r²SCAN+D3(BJ) gives the (010) surface plane of M'-YTaO4 (16.6 Å film) an EA of 3.2 eV. PBEsol+D3(BJ) predicts that a 2D slab of monoclinic BiSb3SeTe5 in Cm (2 layers) has an EA of 4.3 eV. PBE+D3(BJ) gives a 2D slab of monoclinic VF4 (vanadium fluoride) in P21/c (1 layer) an EA of 7.0 eV. PBE+D4 predicts that the (11-20) surface plane of trigonal InGaAsSb in P3m1 (8.7 Å film) has an EA of 3.9 eV. AM05 predicts that the (010) surface plane of orthorhombic GaAl2PAs2 in Imm2 (6.0 Å film) has an EA of 4.8 eV. DFT (PBEsol) predicts that the (100) surface of β-Ga2O3 in C2/m (12.1 Å film) has an EA of 5.2 eV. Measurements on it find an electron affinity of 4 eV (single crystal, (100) face, photoemission spectroscopy). revPBE+D3(BJ) predicts that the (0001) surface of K3P in P63/mmc (5.1 Å film) has an EA of 1.6 eV. DFT (PBEsol) gives the (100) surface of LiAgF2 in Pmn21 (9.4 Å film) an EA of 4.8 eV. PBEsol+D3(BJ) gives a 2D slab of monoclinic InGaSSe in Cm (1 layer) (remark: doubtful) an EA of 4.2 eV. DFT (PBE) gives the (010) surface plane of alumotantite (AlTaO4) (17.1 Å film) an EA of 3.7 eV. DFT (PBEsol) gives the (010) surface plane of rhombohedral Pb5SSe2Te2 in R3m (4.4 Å film) an EA of 3.4 eV. DFT (r2SCAN) gives the (010) surface of HfSiO4 in Cmmm (13.0 Å film) an EA of 5.3 eV. HSE06@PBE gives a neutral Se vacancy in a sheet of TlGaSSe (36-atom cell) (remark: doubtful) an EA of 4.6 eV. PBE+D4 gives a 2D slab of rhombohedral Bi2Te3 (bismuth telluride) in R-3m (3 layers) an EA of 4.5 eV. In the lab, Bi2Te3 (R-3m) shows an electron affinity of 5.2 eV. PBE+D3 gives a 2D slab of rhombohedral Bi2S3 (bismuth sulfide) in R-3m (2 layers) an EA of 5.6 eV. DFT (PBE) predicts that the (110) surface plane of tetragonal BTaO4 in I41/amd (8.8 Å film) has an EA of 4.7 eV.